Calculated properties

NiO [R-3m], -1.2% uniaxial strain along [0001] / rigid-ion Morse (force field) / average volume per atom: 9.1 Å^3/atom; vs lab value: unstrained NiO (Fm-3m): volume = 9.12 Å³/atom (diffraction)
PbZrN2 [P3m1], external pressure of 1.5 GPa / r²SCAN+rVV10 / average volume per atom: 19.1 Å^3/atom
In2GaAsSb2 [P3m1] / DFT (LDA) / average volume per atom: 29.7 Å^3/atom
SnGeO4 [P-421m] / rigid-ion Morse (force field) / average volume per atom: 10.6 Å^3/atom